How well do first-principles methods describe C16H14ClNO3S (P1)?

Volume: calculated: r2SCAN+rVV10 9.88 Å³/atom | experiment: 10.61 Å³/atom (273 K, diffraction)